DFT results

* GeSiO4 [Cm], Cm order with 75% unlike pairs: HSE06 calculated band gap 6.01 eV
* monoclinic Ge<sub>4</sub>Si [C2/m, monoclinic], +1.6% equibiaxial strain in (100): GFN1-xTB (tight binding) calculated band gap 0.15 eV; vs observed: unstrained Ge0.8Si0.2 (diamond, random alloy, Fd-3m): band gap = 0.85 eV (300 K)
* In2Ga3Sb5 [I-4m2], +2.4% biaxial strain in the (001) plane: HSEsol (remark: doubtful: the step to a band edge, which was taken from another method's bands, may not hold here) calculated band gap 0.00 eV; vs observed: unstrained Ga0.6In0.4Sb (alloy, F-43m): band gap = 0.4 eV (polycrystal, 300 K, electrical and optical)
* monoclinic AgBi<sub>2</sub>S<sub>3</sub>Br [P2<sub>1</sub>/m, monoclinic], uniaxially strained by -2.4% along [100]: HSE06 calculated band gap 1.29 eV
* rhombohedral IrCu<sub>2</sub>Sn [R3m, rhombohedral], at 2.5 gigapascals: WC calculated band gap 0.00 eV
* tetragonal CsRbMnCl<sub>4</sub> [I4mm, tetragonal], AFM stacking of FM (110) layers: PBE0 calculated band gap 5.98 eV
* cubic SbRb<sub>3</sub>: r²SCAN calculated band gap 1.04 eV; vs observed: band gap = 1.0 eV (β)
* Cd3P2 [P-3m1]: PBEsol+D3(BJ) calculated band gap 0.00 eV; vs observed: Cd3P2 (P42/nmc): band gap = 0.5 eV (bulk)
* monoclinic CdZn<sub>3</sub>O<sub>4</sub> [Cm, monoclinic], +2.25% equibiaxial strain in (001): HSE06@PBE calculated band gap 1.81 eV; vs observed: CdZn3O4 (alloy, P63mc): band gap = 2.46 eV (film, near-band-edge luminescence)
* rhombohedral MgZnO<sub>2</sub> [R-3m, rhombohedral]: PBE0+D3(BJ) calculated band gap 4.88 eV; vs observed: Mg0.5Zn0.5O (alloy): band gap = 4.5 eV (film)
* cubic Co<sub>3</sub>Te<sub>4</sub> [Fd-3m, cubic], +1% equibiaxial strain in (001): GGA-PBEsol calculated band gap 0.00 eV
* trigonal SnGeSi [P-3m1, trigonal], uniaxially strained by -2.25% along [11-20]: rSCAN calculated band gap 0.00 eV
* monoclinic Ge<sub>2</sub>STe [Pm, monoclinic], (001) in-plane biaxial strain of +1.6%, no out-of-plane cell relaxation: HSE06 calculated band gap 0.55 eV
* trigonal LiMoP<sub>2</sub>O<sub>8</sub> [P3, trigonal]: GGA-PBEsol calculated band gap 0.00 eV
* trigonal titanium dioxide [P3<sub>2</sub>21, trigonal]: HSE06 calculated band gap 5.04 eV; vs observed: TiO2 (anatase, I41/amd): band gap = 3.2 eV
* beta-indium monoselenide: HSE06@PBE calculated band gap 0.99 eV; vs observed: band gap = 1.28 eV
* trigonal WTiN<sub>2</sub> [P3m1, trigonal]: LAK calculated band gap 0.00 eV
* ScGe<sub>2</sub>SbS<sub>5</sub>, atomically thin sheet, ε<sub>biax</sub> = +0.5% in plane: PW91 calculated band gap 0.89 eV
* ZnPtF6 [R-3m]: GGA-PBE calculated band gap 2.57 eV
* cubic FeCoPd<sub>2</sub> [Fm-3m, cubic], in the unit cell of FeCoNi<sub>2</sub>: GGA-PBE calculated band gap 0.00 eV
* FeGa2S4 [P-42m]: r²SCAN (remark: not the ground state) calculated band gap 0.19 eV
* SrAl2B2O7 [R32]: GGA-PBEsol calculated band gap 4.67 eV
* Sc2O3 [R-3c], on the lattice of Ga2O3: LDA calculated band gap 4.56 eV; vs observed: unstrained Sc2O3 (Ia-3): band gap = 6.3 eV
* InSbCl3I3 [P3], on the lattice of BiSbCl3I3: HSE06@PBE calculated band gap 2.90 eV
* orthorhombic HfSi<sub>2</sub>O<sub>6</sub> [C222, orthorhombic]: LDA calculated band gap 4.79 eV
* monoclinic YScAlInN<sub>4</sub> [Cm, monoclinic]: GLLB-SC calculated band gap 3.11 eV
* L12-ordered Fe<sub>3</sub>Pt: TPSS calculated band gap 0.00 eV
* cubic Mo<sub>7</sub>W [Im-3m, cubic]: GGA-PBEsol calculated band gap 0.00 eV
* trigonal Cu<sub>2</sub>InAlO<sub>4</sub> [P-3m1, trigonal]: HSE06 calculated band gap 2.03 eV
* trigonal Sr<sub>3</sub>ZrTi<sub>2</sub>O<sub>9</sub> [P-3m1, trigonal]: GGA-PBEsol calculated band gap 2.17 eV
* cesium silver indium chloride double perovskite [Fm-3m, cubic], at 1.5 gigapascals: WC calculated band gap 0.80 eV
* germanium monosulfide, atomically thin sheet, ε<sub>biax</sub> = +2% in plane: rVV10 calculated band gap 1.89 eV